Computed values

| crystal | symmetry | case | method | remark | result | experiment |
|---|---|---|---|---|---|---|
| monoclinic IrCo₅ | C2/m, monoclinic | uniaxially strained by +1% along [100] | PBEsol | - | maximum first-shell bond length around iridium 2.543 Å; average Poisson strain -0.217 % | - |
| orthorhombic Zr₂MoRu₃Si₃ | Amm2, orthorhombic | (001) biaxial strain, ε = +1.5% | r2SCAN | - | density of states N(E) averaged over approximately EF ± 0.2 eV 0.581 states/eV per atom; elastic strain energy 7.530 meV/atom; direction-averaged in-plane stress σip (positive for tension) 5.127 GPa | - |
| cubic K₂NbBiO₆ | Fm3̄m, cubic | - | PBE | - | mass per unit volume 5.642 g/cm3; mean NN distance 2.192 Å; a-axis length 8.245 Å; average distance from the K site to its 3 nearest neighbors 2.916 Å | - |
| trigonal Sn₃S₄Se₂ | P3̄m1, trigonal | (0001) biaxial strain, ε = +0.75% | PBE+D3(BJ) | doubtful | directionally averaged hole effective mass (harmonic mean) 0.829 m₀ | - |
| hcp Ag | P6₃/mmc, hexagonal | (0001) biaxial strain, ε = -0.75% | EAM (force field) | without LO-TO splitting | highest phonon wavenumber at q = 0 (without LO–TO splitting) 171 cm-1 | - |
| SrAl2ZrO6 | I-42m | at 2.5 GPa | mBJ | - | electron band mass 1.37 m₀ | - |
| orthorhombic NbVMn | Imma, orthorhombic | - | MACE-MPA-0 (machine-learned potential) | - | bulk modulus B 220 GPa | - |
| trigonal Au₂CuIn₃Sn₆ | P3m1, trigonal | (0001) biaxial strain, ε = +0.8% | PET-OMat-S (machine-learned potential) | - | cell volume per atom 26.1 Å^3/atom | - |
| Sn4ZrSe10 | P-3m1 | - | HSE06@PBE | - | calculated direct gap Eg,dir 1.482 eV | - |
| monoclinic In₄Al₂P₅As | Pm, monoclinic | - | PBE | - | formation energy per atom -0.34 eV/atom | - |
| orthorhombic HfNbTi₂Si₄ | Pmmm, orthorhombic | (001) biaxial strain, ε = -2% | PBEsol | - | calculated bandgap 0.00 eV | - |
| monoclinic In₂Si₂O₇ | C2/m, monoclinic | - | rev-vdW-DF2 | - | electron band mass 0.35 m₀ | - |
| InP | - | - | r2SCAN | - | calculated direct gap Eg,dir 1.037 eV | band gap 1.34 eV (zinc blende, 300 K) |
| monoclinic ordered Ge₀.₅Si₀.₅O₂ | C2, monoclinic | - | PBEsol | - | electron band mass 0.61 m₀ | - |
| cristobalite-type BPO₄ | - | - | PET-OMAD-S (machine-learned potential) | - | bulk modulus B 55 GPa | bulk modulus 56 GPa (powder, high-pressure X-ray diffraction) |
| monoclinic Li₂TeO₃ | C2/c, monoclinic | - | PBE+D3(BJ) | - | shortest Li nearest-neighbour distance 1.924 Å; maximum first-shell bond length around lithium 1.986 Å | - |